r²SCAN with spin–orbit coupling gives mobile holes (h⁺) in orthorhombic BaYAgSe$_{2}$S (space group Cmcm) a Seebeck coefficient at 600 K (doping 1e+18 per cm³) of 574 μV/K, a Seebeck coefficient at 600 K (doping 1e+19 per cm³) of 379 μV/K, a Seebeck coefficient at 600 K (doping 1e+20 per cm³) of 204 μV/K and a Seebeck coefficient at 600 K (doping 1e+21 per cm³) of 90 μV/K.

r²SCAN and r²SCAN+rVV10 predicts that monoclinic Si$_{2}$SeS$_{3}$ (space group Cm) has an electronic permittivity of 4.11, an ionic permittivity of 1.16, a refractive index of 2.03, a birefringence of 0.391, a reflectance below the gap of 0.115 and an electronic polarisability of 18.5 Å³ per formula unit.

r²SCAN+U and HSE06 gives CsCrF4 (space group P-62m) an elastic constant (C11) of 50.7 GPa, an elastic constant (C12) of 17.0 GPa, an elastic constant (C13) of 16.7 GPa, an elastic constant (C33) of 162 GPa and an elastic constant (C44) of 16.7 GPa.

r2SCAN meta-GGA predicts that hexagonal gadolinium manganese gallium sulfide (Gd$_{3}$MnGaS$_{7}$) (space group P6$_{3}$) (for T = 300 K) has a lattice thermal conductivity of 1.7 W/(m K), an isotopically pure lattice thermal conductivity of 1.8 W/(m K), a lattice thermal conductivity in 100 nm grains of 1.2 W/(m K), a lattice thermal diffusivity of 0.97 mm²/s, an isochoric heat capacity of 1.80 MJ/(m³ K) and a heat capacity weighted anharmonic linewidth percent of frequency of 2.4.

r²SCAN+rVV10 gives Ba3SiS5 (space group Pnma) a volume of 26.9 Å³ per atom. In experiments on Ba3SiS5 (Pnma), the volume is 27.44 Å³/atom (diffraction).

r²SCAN with spin–orbit coupling predicts that mobile holes (h⁺) in tetragonal thallium tin bromide (TlSn$_{2}$Br$_{5}$) (space group I4/mcm) has a highest power factor over relaxation time (300 K) of 16 ×10¹⁰ W/(m K² s), a highest power factor over relaxation time (600 K) of 25 ×10¹⁰ W/(m K² s) and a highest power factor over relaxation time (900 K) of 30 ×10¹⁰ W/(m K² s).

r2SCAN meta-GGA gives tetragonal lanthanum copper antimonide (LaCuSb$_{2}$) (space group P4/nmm) a plasma energy of 4.8 eV, a root mean square Fermi speed of 0.75 ×10⁶ m/s, a states of both spins at Fermi level of 0.39 per eV per atom, an electron phonon coupling lambda of 0.52, a transport electron phonon coupling of 0.68 and a phonon energy below which half of the transport coupling lies of 11 meV.

HSE06 with spin–orbit coupling gives free carriers (electrons) in rhombohedral GaF$_{3}$ a highest power factor over relaxation time (300 K) of 3.0 ×10¹⁰ W/(m K² s), a highest power factor over relaxation time (600 K) of 8.3 ×10¹⁰ W/(m K² s) and a highest power factor over relaxation time (900 K) of 15 ×10¹⁰ W/(m K² s).

r2SCAN meta-GGA predicts that orthorhombic barium chromium sulfide (BaCr$_{2}$S$_{4}$) (space group Pmmn) (for T = 300 K) has a frequency below which heat is carried (50%) of 85 cm-1 and a frequency below which heat is carried (90%) of 193 cm-1.

r²SCAN with spin–orbit coupling predicts that free carriers (electrons) in monoclinic calcium hafnium zirconium nitride (Ca$_{3}$HfZr$_{2}$N$_{6}$) (space group C2/m) (remark: The undoped crystal's own electrons and holes change the coefficient by 10 μV/K or more up to 10¹⁸ per cm³ at 900 K, and the second set's often at heavier doping and lower temperature too. Those values hang on the gap, and on giving electrons and holes the same relaxation time. r2SCAN usually makes a gap too narrow. HSE06 gives these bands a gap of 1.38 eV) has a Seebeck coefficient at 900 K (doping 1e+18 per cm³) of -475 μV/K, a Seebeck coefficient at 900 K (doping 1e+19 per cm³) of -418 μV/K, a Seebeck coefficient at 900 K (doping 1e+20 per cm³) of -229 μV/K and a Seebeck coefficient at 900 K (doping 1e+21 per cm³) of -78 μV/K.

r²SCAN and HSE06 gives tetragonal BaLaCuO$_{2}$(BO$_{3}$) (space group P4bm) a static permittivity of 16.2.

r2SCAN meta-GGA gives tetragonal Be$_{4}$Te$_{3}$Se (space group P-4m2) an electronic permittivity of 6.60, an ionic permittivity of 1.59, a refractive index of 2.57, a birefringence of 0.001, a reflectance below the gap of 0.193 and an electronic polarisability of 26.4 Å³ per formula unit.